Computed values

r²SCAN+D3(BJ)-ATM+SOC run on monoclinic C₁₂H₆S₆ in C2/c finished: average volume per atom = 13.9 Å³/atom
DFT-HSE06 run on tetragonal BaRu₂SiP in I4mm, -2% uniaxial strain along [001] finished: average volume per atom = 19.5 Å³/atom
MACE-MPA-0 (machine-learned potential) run on Ti6C3S2 in C2/m, +1% biaxial strain in the (100) plane finished: average volume per atom = 13.3 Å³/atom
DFT-PBEsol run on monoclinic Ti₂MnPt₂CoAl₂ in C2 (remark: not the ground state) finished: average volume per atom = 13.5 Å³/atom
CHGNet 0.3.0 (machine-learned potential) run on Hf4TiAl3 in Fmmm, +3% biaxial strain in the (001) plane finished: average volume per atom = 19.6 Å³/atom
DFT-r2SCAN run on monoclinic ordered Hg₀.₅Cd₀.₅S₀.₅Te₀.₂₅Se₀.₂₅ in Cm, Cm order finished: average volume per atom = 28.9 Å³/atom
DFT-r2SCAN run on monoclinic ordered In₀.₂₅Al₀.₇₅N in Pm, +2% biaxial strain in the (001) plane finished: average volume per atom = 11.9 Å³/atom
HISS run on Nb8Mn in I4/mmm finished: average volume per atom = 17.1 Å³/atom
DFT-PBEsol run on hexagonal SrNiO3 in P63/mmc, -3% uniaxial strain along [1-100] finished: average volume per atom = 11.5 Å³/atom
DFT-PBEsol run on CaMgCu2P2 in P-3m1 finished: average volume per atom = 16.3 Å³/atom
PET-OMAD-S (machine-learned potential) run on orthorhombic Hf₂CdC in Cmcm finished: average volume per atom = 16.6 Å³/atom
DFT-HSE06 run on monoclinic Ba₂SnSe₂S₂ in P2₁/m finished: average volume per atom = 32.1 Å³/atom
rigid-ion Morse (force field) run on wadsleyite (magnesium orthosilicate) finished: average volume per atom = 9.9 Å³/atom [lab value: volume = 9.62 Å³/atom (diffraction)]
optB88-vdW run on Ca2SiS4 in P21/m finished: average volume per atom = 22.2 Å³/atom
SevenNet-0 (machine-learned potential) run on monoclinic La₄IrRh₃Au₂ in Cm finished: average volume per atom = 24.0 Å³/atom
DFT-HSE06 run on OsAsSe in P21/c finished: average volume per atom = 17.5 Å³/atom
rev-vdW-DF2 run on orthorhombic NTe in Cmcm finished: average volume per atom = 18.9 Å³/atom
SG4 run on PdPb3P4 in I-42m finished: average volume per atom = 26.0 Å³/atom
DFT-r2SCAN run on tetragonal Co₂ZrSi₂ in I4/mmm, -1% uniaxial strain along [100] finished: average volume per atom = 13.2 Å³/atom
DFT (LDA) run on CBrN in I4mm finished: average volume per atom = 23.7 Å³/atom
DFT-r2SCAN run on A15 V₃Ni, -1% uniaxial strain along [111] finished: average volume per atom = 12.5 Å³/atom
DFT-r2SCAN run on rhombohedral ordered Hf₀.₂₅Zr₀.₂₅Ti₀.₅N in R3m finished: average volume per atom = 10.7 Å³/atom
HSE06+D3 run on triclinic C₁₄H₁₂O₈S₄ in P1̄, +1% biaxial strain in the (001) plane finished: average volume per atom = 11.6 Å³/atom [lab value: unstrained C14H12O8S4 (P-1): volume = 11.43 Å³/atom (100 K, diffraction)]
DFT-HSE06 run on rhombohedral ordered Mg₀.₅Zn₀.₅La₂Ag in R3̄m finished: average volume per atom = 28.9 Å³/atom
DFT-r2SCAN run on tetragonal NiIr₇ in I4/mmm finished: average volume per atom = 13.8 Å³/atom
r²SCAN+D3(BJ) run on triclinic C₂₄H₁₅F₆O₈AsS₈ in P1̄ finished: average volume per atom = 11.3 Å³/atom
DFT-HSE06 run on tetragonal ordered TaW₀.₈Mo₀.₂ in P4/mmm, +1.5% uniaxial strain along [110] finished: average volume per atom = 16.8 Å³/atom
DFT-r2SCAN run on orthorhombic ordered InTe₀.₅S₀.₅ in Ima2, +2.4% biaxial strain in the (001) plane finished: average volume per atom = 30.8 Å³/atom
mBEEF run on CrB-type vanadium monoboride finished: average volume per atom = 8.9 Å³/atom [lab value: volume = 9.16 Å³/atom (295 K, diffraction)]
PET-OMat-S (machine-learned potential) run on orthorhombic Nb₃C in Cmcm finished: average volume per atom = 14.7 Å³/atom
MACE-MPA-0 (machine-learned potential) run on orthorhombic ordered Cs₀.₅Na₂.₅As in Immm finished: average volume per atom = 33.7 Å³/atom
SevenNet-l3i5 (machine-learned potential) run on hexagonal LaAuSi in P6₃mc (remark: doubtful) finished: average volume per atom = 23.7 Å³/atom